First-principles data

1. B4N2AsP (space group No. 160), (11-20) surface plane, 4.5 Å slab: GGA-PBE workfunction 5.27 eV
2. NiWO4 (space group P2/c), (001) surface, 7.3 Å film: PBEsol+U (remark: not the ground state; doubtful: it includes the strain energy of another functional's geometry) surface energy 1.54 J m-2
3. cubic boron phosphide, (110) surface plane, 6.4 Å slab: rSCAN ionization energy 6.04 eV
4. In5P3As2 (space group I-4m2): r2SCAN meta-GGA (remark: doubtful: it includes the strain energy of another functional's geometry) enthalpy of formation -0.37 eV/atom
5. LiPd2Sn (space group No. 225), neutral Pd vacancy (V_Pd), 32-atom supercell, elemental reference states: r2SCAN meta-GGA defect formation energy 0.85 eV
6. ordered W0.5Mo0.5S2 (space group No. 65): revTPSS (remark: doubtful: it includes the strain energy of another functional's geometry) enthalpy of formation -0.38 eV/atom
7. Ti3MoN2 (space group Imm2), (010) surface, 4.2 Å film: GGA-PBEsol workfunction 3.35 eV
8. ordered GaTe0.5Se0.5 (space group No. 164), two-dimensional crystal, 1 layer thick: optB86b-vdW computed VBM–CBM gap 1.20 eV; vs expt.: GaTe0.5Se0.5 (alloy, monoclinic, C2/m): band gap 1.8 eV (nanostructure, photoluminescence)
9. Hf3ZrMoWN6 (space group R3), neutral Hf vacancy (site 2 of 3), 48-atom cell: optB86b-vdW density of states within about 0.4 eV of the Fermi energy 0.406 states/eV per atom
10. CuBi2 (space group No. 140): DFT-LDA density of states within about 0.2 eV of the Fermi energy 0.516 states/eV per atom
11. L12 PdPt3: PET-OMat-S (machine-learned potential) GH 41.69 GPa, E_VRH 117.8 GPa, frequency of the highest optical mode at Γ in the computed cell 195.2 1/cm, alloy formation energy referenced to the Fm-3m phases of palladium and platinum -35.19 meV/atom, VRH Poisson's ratio 0.413, longitudinal wave speed cL in a polycrystal 3.888 km s⁻¹
12. CoPtSi4 (space group R-3m), Al substituting for Co, 1 in 4: MACE-MPA-0 (machine-learned potential) substitution energy 2.93 eV
13. PtAs2 (space group P-3m1), (10-11) surface, 7.8 Å film: GGA-PBE density of states within about 0.2 eV of the Fermi energy 0.439 states/eV per atom
14. Zr5C2N3 (space group No. 12), (100) surface plane, 7.3 Å slab: r2SCAN meta-GGA density of states within about 0.2 eV of the Fermi energy 0.263 states/eV per atom
15. ordered CdAs1.5P0.5 (space group No. 5): PET-OMat-S+D3(BJ) (machine-learned potential) transverse elastic wave velocity in the polycrystal 1.836 km s⁻¹, ΘD (elastic) 211.5 K
16. tetragonal potassium hydrogen difluoride, (100) surface plane, 10.9 Å slab: DFT-LDA ionization energy 8.69 eV
17. stishovite (silicon dioxide) (space group No. 136), (110) surface plane, 8.9 Å slab: GGA-PBE (remark: doubtful: it includes the strain energy of another functional's geometry) surface energy 1.19 J m-2; vs expt.: SiO2 (phase not stated): mean surface energy 0.3 J/m²
18. ordered MoTe1.5Se0.5, two-dimensional crystal: HSE06 hybrid DFT computed VBM–CBM gap 0.00 eV
19. dicobalt carbide (space group No. 58), (100) surface plane, 6.5 Å slab: GGA-PBEsol nearest-neighbor distance averaged over all atoms 1.863 Å, slab thickness d between the centres of the outermost atoms 5.126 Å, smallest interatomic separation 1.841 Å
20. Fe2Mn (space group No. 164): GGA-PBEsol (remark: not the ground state; doubtful) density of states within about 0.4 eV of the Fermi energy 1.469 states/eV per atom, spin polarization P close to the Fermi level -6.02 %, max. atomic spin moment ms 0.846 Bohr magnetons
21. ordered Zr0.5Ti0.5Si (space group No. 31), (100) surface plane, 5.6 Å slab: DFT-LDA density of states within about 0.2 eV of the Fermi energy 0.569 states/eV per atom
22. AuIn4 (space group No. 68), (001) surface plane, 9.6 Å slab: GGA-PBEsol density of states within about 0.2 eV of the Fermi energy 0.367 states/eV per atom
23. PdNiSi2 (space group No. 11), (001) surface plane, 17.8 Å slab: r2SCAN meta-GGA surface energy 1.80 J m-2
24. Cd3Se2S (space group No. 44), (100) surface plane, 4.3 Å slab: GGA-PBE nearest-neighbor distance averaged over all atoms 2.531 Å, slab thickness d between the centres of the outermost atoms 2.728 Å, smallest interatomic separation 2.483 Å
25. ordered Ge1.5Si1.5N4 (space group No. 174): PBE+D3(BJ) computed largest eigenvalue gap in the neighborhood of the Fermi level 2.889 eV, computed energy separation between the highest filled and lowest empty states 2.889 eV
26. MoSSe (space group No. 44), two-dimensional crystal, 1 layer thick: optB88-vdW computed VBM–CBM gap 1.61 eV; vs expt.: MoSSe (P3m1): band gap 1.96 eV (film, 1 layer, 13 K, scanning tunnelling spectroscopy)
27. cadmium hafnate (space group No. 8), neutral Hf vacancy (V_Hf) (7-fold site), 30-site supercell: r²SCAN+D3(BJ) net spin magnetization integrated over the cell 2 Bohr magnetons, max. atomic spin moment ms 0.490 Bohr magnetons
28. Fe3Co2Ni (space group P4/mmm): GGA-PBEsol lattice constant a 2.835 Å, c-axis lattice parameter 8.194 Å
29. alpha-bismuth, (11-20) surface plane, 11.3 Å slab: GGA-PBEsol nearest-neighbor distance averaged over all atoms 2.980 Å, slab thickness d between the centres of the outermost atoms 8.732 Å, smallest interatomic separation 2.916 Å
30. RuB2-type osmium diboride, neutral B self-interstitial (B_i), Os-rich limit, 24-atom supercell: PET-MAD-S 1.6 (machine-learned potential) defect formation energy 3.66 eV
31. C1b MnPtSb, substitutional As impurity at the Sb site (As_Sb), substitution level 1/8: GGA-PBEsol density of states within about 0.4 eV of the Fermi energy 0.295 states/eV per atom, net spin magnetization integrated over the cell 32.03 Bohr magnetons, max. atomic spin moment ms 3.872 Bohr magnetons
32. GeC7 (space group No. 215), neutral interstitial Li atom (Li_i), Ge-rich limit, 32-atom supercell: RPBE (remark: doubtful: it includes the strain energy of another functional's geometry) defect formation energy 6.53 eV